Formula	Symmetry	expt.	Method	Calculated energy band gap [eV]
Na6VO5Br	F-43m, no. 216	-	HSE	4.1
HgP2N4	I-4, no. 82	-	HSE	3.6
Rb8O3	Pm-3m, no. 221	-	r2SCAN+rVV10	0.0
NaNO3	Ccc2, no. 37	-	DD-r2SCANH	10.2
double perovskite Sr2YTaO6	-	band gap = 4.7 eV (powder, diffuse reflectance)	DD-r2SCANH with spin-orbit coupling	6.5
YPaSe4	P2/m	-	HSE	2.1
Li4Ga3H12(BH4)	Pmm2, no. 25	-	r²SCAN	5.3
NaAl(CO3)(OH)2	Imma, no. 74	-	HSE	7.2
SrGaBO4	I-4, no. 82	-	HSE	6.0
MnRuP	Pnma, no. 62	-	r²SCAN	0.0
Li3Zr6Cl11	P-3m1	-	HSE	0.9
SiHCl3	P6_3, no. 173	-	HSE	7.4